Simulation summary

In3AlSb2As2 (C2), +1.6% biaxial strain in the (100) plane / HSE / computed Eg^dir 0.430 eV
chalcopyrite CdSiAs2 (I-42d) / HSE06@PBE / computed Eg^dir 1.279 eV [observed: band gap 1.55 eV]
monoclinic AlNbO4 (C2/m), [001], [010] shear strain component = +5.4% / PW91 / computed Eg^dir 3.962 eV
t-HfO2, +2% isotropic strain within the (001) plane / GW (G0W0@PBE) / computed Eg^dir 5.800 eV [observed: unstrained HfO2 (phase not stated): smallest direct gap 5.9 eV]
cubic perovskite AlLaO3, [001], [110] shear strain component = +3.38% / HSE06@PBE / computed Eg^dir 5.163 eV [observed: unstrained AlLaO3 (perovskite, R-3c): band gap 5.6 eV]
HgPbS2 (R-3m) / HSE / computed Eg^dir 1.437 eV
Ge2N2O (Cc) / WC / computed Eg^dir 2.659 eV
MgO2Zn (P-6m2) / HSE / computed Eg^dir 3.784 eV [observed: MgO2Zn (alloy, P63mc): band gap 4.5 eV (film)]
SiGe (R3m), +1% biaxial strain in the (11-20) plane, other dimensions held / GGA-PBEsol / computed Eg^dir 0.546 eV
O3ScY (I4/mcm) / RPBE / computed Eg^dir 3.116 eV
PtSe2 (P-3m1), using the SnSe2 cell parameters / HSE / computed Eg^dir 1.180 eV
AsSeSn, nanosheet, using the GeAsSe cell parameters / revPBE / computed Eg^dir 1.705 eV
GeSn2N4 (I-42d), at 4 GPa / revPBE / computed Eg^dir 0.736 eV
O6PbSc2Zr (I-42m) / GGA-PBEsol / computed Eg^dir 2.705 eV
Hf2O8TiZr (C222), +3.6% isotropic strain within the (001) plane / HSE06+D3(BJ)-ATM / computed Eg^dir 4.646 eV
AlGaSb2 (P3m1), under 20 GPa / GGA-PBE / computed Eg^dir 0.982 eV
Al2LaLuO6 (Fm-3m), using the LaBiAl2O6 cell parameters / GGA-PBEsol / computed Eg^dir 3.145 eV
Bi2Sc2SeTe5, nanosheet / HSE / computed Eg^dir 1.851 eV
MgO6SrTi2 (Fm-3m) / RPBE / computed Eg^dir 1.866 eV
rock salt BaTe (Fm-3m) / GGA-PBE / computed Eg^dir 1.925 eV
Ba2Si (Fm-3m) / HSE / computed Eg^dir 0.328 eV
zinc-blende InP (F-43m), -0.5% biaxial strain in the (001) plane / GW (G0W0@PBE) / computed Eg^dir 1.039 eV [observed: unstrained InP (F-43m): band gap 1.35 eV (300 K)]
CaMg2Sb2 (P-3m1), using the CaMg2Bi2 cell parameters / r²SCAN / computed Eg^dir 1.842 eV
AlB2N3 (R32), at 1 GPa / HSE / computed Eg^dir 3.434 eV
sinoite (N2OSi2), ε_[001] = +2%, uniaxial / r²SCAN / computed Eg^dir 5.459 eV
CGe2O6 (C222), using the Si2CO6 cell parameters / HSE / computed Eg^dir 6.020 eV
BiO6Pb2Sc (Fm-3m) / GGA-PBE (remark: doubtful) / computed Eg^dir 1.895 eV
wurtzite AlN (P63mc) / GW (G0W0@PBE) / computed Eg^dir 5.800 eV [observed: band gap 6.2 eV (wurtzite, 298 K)]
Ge2In6O9Pt (Fm-3m), +0.5% isotropic strain within the (001) plane / GGA-PBE / computed Eg^dir 1.562 eV
AlGa2InO6 (R3), +1.2% isotropic strain within the (0001) plane / HSE06@PBE / computed Eg^dir 4.274 eV
GeN2Sn (Ima2) / HSE06@PBE / computed Eg^dir 2.077 eV
N2O3Zr3 (Cmcm), ε_[001] = +1%, uniaxial / PBE0@PBE / computed Eg^dir 5.183 eV